Simulation summary

HfZr2Bi3 (Cmcm) by r2SCAN meta-GGA -> V/N 25.1 Å3/atom
InAlSeS₂ (P6₁) by HSE06 hybrid DFT -> V/N 24.9 Å3/atom
Pd7Tl (Fm-3m) by r2SCAN meta-GGA -> V/N 15.7 Å3/atom
Zr(SO₄)₂ (Pnma) by r²SCAN+rVV10 -> V/N 11.6 Å3/atom [lab value: volume = 11.60 Å³/atom (diffraction)]
Na₂SrAl₄Si₄O₁₆ (Iba2) by r2SCAN meta-GGA -> V/N 12.9 Å3/atom [lab value: volume = 12.84 Å³/atom (diffraction)]
TbFeB (P4/nmm) by r2SCAN meta-GGA -> V/N 16.0 Å3/atom
Sc3TlC (Pm-3m) by r2SCAN meta-GGA -> V/N 18.7 Å3/atom
Zn4TeS3 (Pmn21) by r²SCAN+rVV10 -> V/N 21.3 Å3/atom
Sc₃MoN₄ (I-43m) by r2SCAN meta-GGA -> V/N 10.9 Å3/atom
In7Ge2 (P-31m) by r2SCAN meta-GGA -> V/N 24.8 Å3/atom
InWO₄ (P2/c) by r2SCAN meta-GGA -> V/N 12.0 Å3/atom
stannite Cu₂MnSnS₄ (I-42m) by r2SCAN meta-GGA -> V/N 20.3 Å3/atom
HfSe₂S (P-1) by r²SCAN+rVV10 -> V/N 22.3 Å3/atom
MnTa₃Se₈ (Imm2) by r²SCAN+rVV10 -> V/N 21.8 Å3/atom
In₃SbTe₂ (P-3m1) by r²SCAN+rVV10 -> V/N 28.9 Å3/atom
CuCd₂(PO₄)₂ (P-1) by r²SCAN+U -> V/N 12.6 Å3/atom [lab value: volume = 12.51 Å³/atom (295 K, diffraction)]
ScTiNi₂Sn₂ (R3m) by r²SCAN+rVV10 -> V/N 18.0 Å3/atom
La₃ZnSi₃ (Imm2) by r2SCAN meta-GGA -> V/N 24.5 Å3/atom
Sc₂AsSe (P6₃/mmc) by r²SCAN+rVV10 -> V/N 20.4 Å3/atom
CuZnScTe₃ (C2/m) by r2SCAN meta-GGA -> V/N 26.7 Å3/atom
Bi₂Ge₂O₇ (C2/m) by HSE06 hybrid DFT -> V/N 14.9 Å3/atom
Mg₄Zr₃ (I4/mmm) by r2SCAN meta-GGA -> V/N 22.6 Å3/atom
Sr3FeTiO7 (Aea2) by r²SCAN+U -> V/N 12.7 Å3/atom
ZrSnO₄ (P2/c) by HSEsol -> V/N 11.9 Å3/atom
SrMg₂Sb₂ (P-3m1) by r2SCAN meta-GGA -> V/N 30.4 Å3/atom [lab value: volume = 29.96 Å³/atom (diffraction)]
Ti₂SnO₆ (P-31m) by r2SCAN meta-GGA -> V/N 10.8 Å3/atom
hexagonal Bi2Ge2Te5 (P-3m1) by rev-vdW-DF2 -> V/N 31.2 Å3/atom
Au₂SiF₈ (P-1) by r²SCAN+rVV10 -> V/N 13.0 Å3/atom
Sr₇W₄O₁₉ (C2/m) by r²SCAN+rVV10 -> V/N 13.1 Å3/atom
Zr₂Ni₂In (P4/mbm) by r2SCAN meta-GGA -> V/N 17.1 Å3/atom
BaInGeF (P4/nmm) by HSE06 hybrid DFT -> V/N 24.4 Å3/atom
Dy₂Zr₂O₇ (Fd-3m) by HSE06 hybrid DFT -> V/N 13.0 Å3/atom